tetragonal TaNi₆Cd (space group P4/mmm) by PET-OMat-S (machine-learned potential) -> volume per atom 12.6 Å^3/atom
Cs3TaS4 (space group I-43m) by DFT-LDA -> volume per atom 33.7 Å^3/atom; vs lab value: Cs3TaS4 (Pnma): volume 35.46 Å³/atom (153 K, diffraction)
monoclinic In₃AlSb₃As (space group Cm), -1.5% uniaxial strain along [100], other dimensions held by r2SCAN meta-GGA -> ΔE vs. the undeformed cell 2.042 meV/atom, stress along the uniaxial loading direction (positive for tension) -1.393 GPa
tetragonal SnSi₉ (space group I4̄) by DFT (PBEsol) -> volume per atom 21.2 Å^3/atom
cubic AgNiP (space group F4̄3m) by LAK -> DOS within ~0.2 eV of EF 0.694 states/eV per atom, avg. Fermi velocity vF 5.707 10⁵ m/s
rhombohedral Ra₂LaSbO₆ (space group R3̄), +1.5% uniaxial strain along [11-20], other dimensions held by r2SCAN meta-GGA (remark: doubtful: the reference from which the result counts may be unsound) -> ΔE vs. the undeformed cell 1.860 meV/atom
rhombohedral Hf₂Nb₅ (space group R3̄m) by r²SCAN+rVV10 -> volume per atom 18.9 Å^3/atom
monoclinic Sn₄S₃Te (space group C2/m) by DFT (PBEsol) -> B0 56 GPa
orthorhombic CdSnPSb (space group I2₁2₁2₁) by PET-OMAD-S (machine-learned potential) -> E_form -0.01 eV/atom
tetragonal HfTaInAl (space group P4mm) by HSE06 hybrid DFT -> E_form -0.19 eV/atom
rhombohedral KMg₂Cd₂As₃ (space group R3̄m) by DFT (PBEsol) -> volume per atom 25.1 Å^3/atom
GaSc2In3N6 (space group P3m1) by r2SCAN meta-GGA (remark: without LO-TO splitting) -> highest-frequency Γ mode without LO–TO splitting 641 1/cm